{"compound": "Sc3AlN4", "space_group": "I4/mmm", "method": "r²SCAN", "theoretical band gap Eg [eV]": 0.77}
{"compound": "FeNbSe₄", "space_group": "No. 187", "system": "biaxially strained by -2.4% in the (0001) plane", "method": "rev-vdW-DF2", "average volume per atom [Å^3/atom]": 19.6}
{"compound": "wurtzite AsIn", "space_group": "No. 186", "system": "uniaxial [11̄00] strain of +2%", "experimental value": "unstrained AsIn (F-43m): volume 27.79 Å³/atom (diffraction)", "method": "GFN1-xTB (tight binding)", "average volume per atom [Å^3/atom]": 28.3}
{"compound": "La3Fe5SnO14", "space_group": "P321", "method": "PBE+U", "max. atomic spin moment ms [μB]": 4.230}